Computed values

| compound | space group | system | functional | remark | result | expt. |
|---|---|---|---|---|---|---|
| Sr2ThLi2Se5 | C2/m | - | DFT (r2SCAN) | - | ΔEf -1.99 eV per atom | - |
| Na2HgSiTe4 | I-42m | - | vdW-DF3-opt2 | - | ΔEf -0.32 eV per atom | - |
| SrAg2Al2 | I4/mmm | - | hybrid DFT (HSE06) | - | N(E) within ~0.2 eV of EF 0.370 states/eV per atom | - |
| ordered Sc0.375In0.375Al0.25N | P2/m | uniaxially strained by -3% along [010], zero transverse strain | DFT (PBEsol) | - | static k value 44.2 | - |
| CsKLiBi | R3m | - | DFT (r2SCAN) | doubtful: two programs disagree under PBEsol | atomic volume 43.7 Å3/atom | - |
| AcLaTl2Se3S | Pm | - | LAK | - | computed E_gap 2.38 eV | - |
| Nb7Ir | I4/mmm | - | DFT (PBEsol) | - | ΔEf -0.22 eV per atom | - |
| Pb2CdSnTe4 | R3m | +1% axial strain in the [0001] direction | SevenNet-l3i5 (machine-learned potential) | without LO-TO splitting | ω_max(Γ) 120 cm-1 | - |
| Ta5Fe | P4/mmm | - | EAM (force field) | - | atomic volume 16.6 Å3/atom | - |
| Ba2SrLa3Ca6 | I4mm | (110)-plane biaxial strain: +3% | CHGNet 0.3.0 (machine-learned potential) | - | ΔE vs. the undeformed cell 3.559 meV/atom; mean in-plane stress σ∥ (positive = tensile) 0.459 GPa | - |
| TlCu2InCl6 | R-3 | - | DFT (PBEsol) | - | atomic volume 27.0 Å3/atom | - |
| MgZnSe2 | I-42d | - | SCAN+rVV10 | - | hole conductivity effective mass (directional harmonic mean) 0.410 m_0; total energy with respect to the P-4m2 structure -4.56 meV/atom | - |
| Li2RaSiSe4 | I-42m | - | PET-MAD-S 1.6 (machine-learned potential) | without LO-TO splitting | ω_max(Γ) 408 cm-1 | - |
| ordered CaSi1.5Ge0.5O5 | P-1 | - | MACE-MPA-0 (machine-learned potential) | - | atomic volume 10.8 Å3/atom | - |
| A15 Mo3Sn | Pm-3n | (110)-plane biaxial strain: -1.6% | hybrid DFT (HSE06) | - | atomic volume 16.0 Å3/atom | - |
| ScZr4Mg | Cmmm | - | DFT (PBEsol) | - | atomic volume 22.3 Å3/atom | - |
| MgBePb2As4 | I-4 | - | DFT (LDA) | doubtful: it includes the strain energy of another functional's geometry | ΔEf -0.04 eV per atom | - |
| MnP-type nickel monosilicide | - | (001)-plane biaxial strain: +1.5% | HSE12s | doubtful: it relaxed to a cell whose proportions differ from the given one's by over 8% | atomic volume 11.9 Å3/atom | unstrained NiSi (Pnma): volume = 12.10 Å³/atom (diffraction) |
| Cu3Au-type Pt3Sn | - | (111)-plane biaxial strain: +0.5% | HISS+SOC | - | atomic volume 16.0 Å3/atom | unstrained Pt3Sn (Pm-3m): volume = 16.00 Å³/atom (diffraction) |
| HfAuGa | F-43m | +1% biaxial strain in the (001) plane | DFT (PBEsol) | - | ΔE vs. the undeformed cell 1.860 meV/atom; mean in-plane stress σ∥ (positive = tensile) 1.626 GPa | - |
| BeCdSe2 | Cm | (010)-plane biaxial strain: -2.25% | DFT (PBEsol) | without LO-TO splitting | ω_max(Γ) 529 cm-1 | - |
| Sc2Ge2Te7 | C2/m | - | optB86b-vdW | - | N(E) within ~0.4 eV of EF 0.499 states/eV per atom | - |
| BeZn4SeTe4 | Imm2 | +1.5% equibiaxial strain in (001), other strain components zero | DFT (PBEsol) | - | ΔE vs. the undeformed cell 4.149 meV/atom; mean in-plane stress σ∥ (positive = tensile) 1.683 GPa | - |
| ordered Zr0.5Ti0.5NiGe2 | P4mm | at p = 10 GPa | HISS | - | N(E) within ~0.2 eV of EF 0.341 states/eV per atom | - |
| La2Ru3Pt | R-3m | - | DFT (r2SCAN) | - | atomic volume 19.1 Å3/atom | - |
| Mg3Sc2Ru | P4/mmm | - | TM | - | ΔEf -0.25 eV per atom | - |
| HfAu5Al | P4/mmm | - | DFT (r2SCAN) | - | bulk resistivity at room temperature 28.7 μΩ·cm | - |
| BeZn3At8 | C2 | - | r²SCAN+D3(BJ) | - | hole conductivity effective mass (directional harmonic mean) 0.529 m_0; highest zone-center phonon frequency of the computed cell 388.7 cm-1; BeAt2–ZnAt2 mixing energy (Ibam endmembers as reference) 4.038 meV/atom | - |
| Zr3SSeTe4 | P3m1 | - | r²SCAN+rVV10 | - | N(E) within ~0.2 eV of EF 0.151 states/eV per atom; Voigt–Reuss–Hill shear modulus 20.39 GPa; modulus of elasticity (Hill average) 49.71 GPa; stiffness matrix element C11 89.73 GPa; stiffness matrix element C12 19.79 GPa; stiffness matrix element C13 10.08 GPa | - |
| SrSnF6 | Fm-3m | - | DFT (PBEsol) | doubtful | hole conductivity effective mass (directional harmonic mean) 5.798 m_0 | - |
| VRh | Pmma | - | DFT (r2SCAN) | - | lowest zone-center optical phonon frequency (negative if imaginary) 30.09 cm-1 | - |
| SrPdO3 | P63mc | - | SevenNet-0 (machine-learned potential) | - | ΔEf -1.37 eV per atom | - |